Zn₇S₅Se₂ [Imm2], neutral vacant sulfur site (site 3 of 3), 28-atom cell, from the pure elements by r2SCAN meta-GGA => E_form 4.03 eV
Ba2CoB2O6 [C2/m], (100) surface, 12.5 Å film by TASK (remark: not the ground state) => ionization potential (IP) 2.34 eV
blossite (Cu₂V₂O₇), (010) facet, 15.2 Å film by HISS (remark: not the ground state) => theoretical band-gap energy 3.52 eV; vs lab value: bulk Cu2V2O7 (Fdd2): band gap 2.13 eV (powder, diffuse reflectance)
In₃BiTe₄ [Pmmn], zinc substituting for indium (site 2 of 2), 1 in 12 by HSE06 hybrid DFT => DOS near EF (about ±0.4 eV) 0.373 states/eV per atom
SrIn₅ [Cmmm], (100) facet, 7.0 Å film by DFT (PBEsol) (remark: doubtful) => DOS near EF (about ±0.2 eV) 0.481 states/eV per atom
Ga₆NP₂As₃ [C2], neutral interstitial hydrogen atom, 36-atom cell, from the pure elements by DFT (PBEsol) => E_form 0.55 eV
KNaGdTaO₅ [P4/nmm] by DFT (PBEsol) => net magnetic moment μ 0.78 μ_B/atom
HfZrS₂Te₂, neutral vacant zirconium site in a sheet, 36-atom cell, from the pure elements by DFT (PBEsol) (remark: doubtful) => E_form 6.53 eV